{"compound": "FeNiB2", "space_group": "P21/m", "method": "PBEsol", "mean atomic volume [Å³/atom]": 7.7}
{"compound": "zinc-blende Sn₀.₅Ge₀.₅", "method": "PET-MAD-S 1.6 (machine-learned potential)", "mean atomic volume [Å³/atom]": 29.1}
{"compound": "Ca2 N2 Zn1", "space_group": "I4/mmm", "method": "PBE", "mean atomic volume [Å³/atom]": 16.3, "observed": "volume 16.26 Å³/atom (diffraction)"}
{"compound": "FeMn", "space_group": "Pm-3m", "method": "r2SCAN", "mean atomic volume [Å³/atom]": 13.3}
{"compound": "ordered Ge₁.₅Si₁.₅N₄", "space_group": "P6̄", "method": "r2SCAN", "mean atomic volume [Å³/atom]": 11.3}
{"compound": "FePt2Ag", "space_group": "C2/m", "method": "r2SCAN", "mean atomic volume [Å³/atom]": 15.1}
{"compound": "MgZn2O3", "space_group": "Immm", "method": "PBEsol", "mean atomic volume [Å³/atom]": 9.6}
{"compound": "BiSbTe3", "space_group": "P2/m", "method": "SevenNet-l3i5+D3(BJ) (machine-learned potential)", "mean atomic volume [Å³/atom]": 32.5}
{"compound": "Ga2 In1 P3", "space_group": "Imm2", "method": "PET-OMAD-S (machine-learned potential)", "mean atomic volume [Å³/atom]": 21.8}
{"compound": "ZrCuSiP", "space_group": "P4/nmm", "method": "PBEsol", "mean atomic volume [Å³/atom]": 14.9}
{"compound": "MgCd3O4", "space_group": "Pm-3m", "method": "revTPSS", "mean atomic volume [Å³/atom]": 12.6}
{"compound": "Ca1 In1", "space_group": "I4/mmm", "method": "PET-OMat-S (machine-learned potential)", "mean atomic volume [Å³/atom]": 28.7}
{"compound": "Al5 As3 Ga1 P1 Sb2", "space_group": "Pm", "method": "PBE", "mean atomic volume [Å³/atom]": 25.2}
{"compound": "S2 Se1 Te3 Zn6", "space_group": "P4̄m2", "method": "PBEsol", "mean atomic volume [Å³/atom]": 23.9}
{"compound": "ordered PbSi₁.₅Ge₂.₅", "space_group": "C2", "method": "PET-MAD-S 1.6 (machine-learned potential)", "mean atomic volume [Å³/atom]": 25.0}
{"compound": "Hf1 O1 S5 Sr2 Zr1", "space_group": "Cm", "method": "LDA", "mean atomic volume [Å³/atom]": 20.7}
{"compound": "As2 Ga6 In6 P9 Sb1", "space_group": "Pm", "method": "PBEsol", "mean atomic volume [Å³/atom]": 23.7}
{"compound": "Ga1 Te1", "space_group": "I4/mcm", "method": "PBE", "mean atomic volume [Å³/atom]": 28.6, "observed": "Ga1 Te1 (C2/m): volume 29.94 Å³/atom (diffraction)"}
{"compound": "Rb2ClF", "space_group": "P4/mmm", "method": "SevenNet-0 (machine-learned potential)", "mean atomic volume [Å³/atom]": 31.3}
{"compound": "Al3 Rh2 Ru1", "space_group": "P3̄m1", "method": "MACE-MPA-0 (machine-learned potential)", "mean atomic volume [Å³/atom]": 13.5}
{"compound": "Al4 Mg1 O8 Zn1", "space_group": "F4̄3m", "method": "rigid-ion Morse (force field)", "mean atomic volume [Å³/atom]": 9.4}
{"compound": "Cd1 S1", "space_group": "P6₃mc", "method": "PET-MAD-S 1.6 (machine-learned potential)", "mean atomic volume [Å³/atom]": 25.4, "observed": "Cd1 S1 (F-43m): volume 24.81 Å³/atom (diffraction)"}
{"compound": "Ge2TeS", "space_group": "Pm", "method": "SCAN", "mean atomic volume [Å³/atom]": 24.5}
{"compound": "zinc-blende Si₀.₅Ge₀.₅", "space_group": "F4̄3m", "method": "WC", "mean atomic volume [Å³/atom]": 21.4}